Simulation summary

In experiments on MoCaSr2O6 (P21/c), the optical gap is 2.7 eV (at room temperature, from the onset of optical absorption). monoclinic MoCaSr2O6 (C2/m, no. 12) was studied in r²SCAN, where its r2SCAN gap without the coupling equals 2.67 eV.

Within r²SCAN, C10H14O2 (Cc) is found to have a r2SCAN gap without the coupling of 5.02 eV.

rhombohedral PdN2O2 (R-3m, no. 166) was studied in r²SCAN, where its r2SCAN gap without the coupling equals 1.63 eV.

Ag2ZnSnCl6 (R3) was studied in r²SCAN, where its r2SCAN gap without the coupling equals 3.01 eV.

C8H30N4O12P4 (P-1) was studied in r²SCAN, where its r2SCAN gap without the coupling equals 6.45 eV.

tetragonal Sn2Ir2TiHfLi2 (P-4m2, no. 115) was studied in r²SCAN, where its r2SCAN gap without the coupling equals 1.21 eV.

Within r²SCAN, monoclinic OsLi3H7 (Cm, no. 8) is found to have a r2SCAN gap without the coupling of 3.59 eV.

orthorhombic CdCu2GeSe2S2 (Fmm2, no. 42) was studied in r²SCAN, where its r2SCAN gap without the coupling equals 0.48 eV.

triclinic C10H10N2NaO4ReS2 (P-1, no. 2) was studied in r²SCAN, where its r2SCAN gap without the coupling equals 2.78 eV.

triclinic C20H17NO8S2 (P1, no. 1) was studied in r²SCAN, where its r2SCAN gap without the coupling equals 2.80 eV.

Within r²SCAN, orthorhombic SnZn2K4Si (Amm2, no. 38) is found to have a r2SCAN gap without the coupling of 0.50 eV.

Within r²SCAN, KNa2InCl6 (R3) is found to have a r2SCAN gap without the coupling of 4.44 eV.

rhombohedral NbScMg2O6 (R3, no. 146) was studied in r²SCAN, where its r2SCAN gap without the coupling equals 4.28 eV.

monoclinic AuTl2Br5 (C2/m, no. 12) was studied in r²SCAN, where its r2SCAN gap without the coupling equals 0.95 eV.

monoclinic Be3K4O5 (C2/c, no. 15) was studied in r²SCAN, where its r2SCAN gap without the coupling equals 3.92 eV.

Within r²SCAN, tetragonal ThRb2I2Cl4 (I4/mmm, no. 139) is found to have a r2SCAN gap without the coupling of 4.34 eV.